With DFT-r2SCAN, we obtain for Cs2CdSbH (space group P2_1/m, #11) an electron effective mass m* of 0.37 m_0. With BEEF-vdW, we obtain for C10H6O6 (space group C2/c, #15) (at 6 GPa) a V/N of 9 Å3/atom. As measured, C10H6O6 (C2/c) at ambient pressure has a volume of 10.47 Å³/atom (296 K, diffraction). With DFT-r2SCAN, we obtain for Ti3IrNi3Si5 (space group R3m, #160) (-1% (0001) biaxial strain) a density of states within about 0.4 eV of the Fermi energy of 0.418 states/eV per atom, an E(ε) − E(0) of 2.761 meV per atom and an average of the two in-plane principal stresses (tension taken as positive) of -2.750 GPa. Calculations on Sb2As2Se3Te3 (space group R3m) with HSE12 yield a calculated lowest direct band-gap energy E_dir of 0.545 eV. With DFT-PBEsol, we obtain for Ni2W2Si3Ge (space group P4mm, #99) ([100], [001] shear strain component = +4.5%) a density of states within about 0.2 eV of the Fermi energy of 0.737 states/eV per atom, an E(ε) − E(0) of 3.266 meV per atom and a shearing stress (τ) of 1.814 GPa. With MACE-MPA-0 (machine-learned potential), we obtain for MgSc2CSn (space group P4/mmm, #123) a ΔEf of -0.6 eV/atom. With DFT-r2SCAN, we obtain for Mo2Al3 (space group I4/mmm, #139) (+2.4% biaxial strain parallel to (001), zero out-of-plane strain) a calculated electronic band gap of 0.0 eV. With DFT-HSE06, we obtain for CrPt2In (space group P4/mmm, #123) (+2.4% biaxial strain parallel to (001), zero out-of-plane strain) a calculated electronic band gap of 0.0 eV. Calculations on Na2InScSe4 (space group I-4, #82) with OFR2 yield a V/N of 29 Å3/atom. Calculations on Ta11Cr (space group Cmmm, #65) (at 4 GPa) with DFT-PBEsol yield a V/N of 17 Å3/atom. Calculations on NaCl-type LaN with CHGNet 0.3.0 (machine-learned potential) yield a bulk modulus B0 of 146 GPa. Experiment gives LaN (Fm-3m) a bulk modulus of 135 GPa (rocksalt (B1), powder, 300 K, high-pressure XRD). Calculations on TaZnCd2In3 (space group C2/m, #12) (lattice fixed to that of VZnCd2In3) with DFT-r2SCAN yield an average nearest-neighbor distance of 2.922 angstrom and an average distance from the Ta site to its 12 nearest neighbors of 2.964 angstrom.